Computed values

When InGaS2 (R3m) is calculated with HSE06@PBE, the calculated smallest direct gap is 1.645 eV. We ran PBE on Ga2Al4AsPSb4 (P3m1) (-2.4% biaxial strain in the (0001) plane, other dimensions held) and found that its energy relative to the unstrained cell is 14.18 meV/atom and its mean in-plane stress, positive in tension is -3.596 GPa. When Ca2AlTaO6 (I4/m) is calculated with LDA, the energy of formation is -3.5 eV/atom. We ran PBEsol on YTaO2S2 (R-3m) (remark: doubtful) and found that its density of states within about 0.2 eV of the Fermi level is 0.106 states/eV per atom. When K6V2O7 (P21/c) is calculated with PBE+U, the largest spin moment on one atom is 0.940 μB. We ran PBEsol on MnP-type NiSi (uniaxial strain ∥ [010]: +1%) and found that its lattice constant a is 5.116 Å, its lattice constant b is 3.348 Å, its lattice constant c is 5.525 Å, its density is 6.090 g/cm³, its mean distance to the nearest neighbour is 2.266 Å and its shortest distance from Ni to its first shell of neighbours is 2.266 Å. Measurements on NiSi (Pnma) find a = 5.15, b = 3.35, c = 5.6 Å (powder, X-ray diffraction, on the paper's own axes). Measurements on unstrained NiSi (Pnma) find a density of 5.99 g/cm³. We ran PET-OMAD-S (machine-learned potential) on Sb2AsPO10 (C2) (uniaxial strain ∥ [001]: +0.75%) and found that its volume is 13 Å³/atom. We ran r2SCAN on CoFe (Pm-3m) and found that its bulk modulus is 197 GPa. In experiments on it, the bulk modulus is 188 GPa (300 K). When TmMnCu12 (Fm-3c) is calculated with PBE, the energy of formation is 0.0 eV/atom. We ran PBE+D3(BJ) on HfCl4 (P2/c) (under biaxial strain of -1.5% in the (001) plane) and found that its energy relative to the unstrained cell is 1.277 meV/atom and its mean in-plane stress, positive in tension is -0.356 GPa. We ran PBE on HfTa3C4 (C2/m) (under biaxial strain of +1% in the (100) plane) and found that its density of states within about 0.2 eV of the Fermi level is 0.295 states/eV per atom. When rock-salt InN (Fm-3m) is calculated with r2SCAN, the bulk modulus is 186 GPa. Experimentally, it has a bulk modulus of 163 GPa (rock-salt, high-pressure phase, zero-pressure value, energy-dispersive XRD).